In the lab, CsCl (Fm-3m) shows a volume of 43.24 Å³/atom (diffraction). DFT-PBEsol gives rock-salt CsCl (Fm-3m) a cell volume per atom of 41 Å³ per atom.

DFT-PBEsol gives Hf<sub>2</sub>Ir (I4/mcm) a cell volume per atom of 19 Å³ per atom.

DFT-PBEsol gives CsAu<sub>3</sub>Te<sub>2</sub> (P-3m1) a cell volume per atom of 33 Å³ per atom.

DFT-PBE predicts that PdPtGe (I-4m2) has a cell volume per atom of 17 Å³ per atom.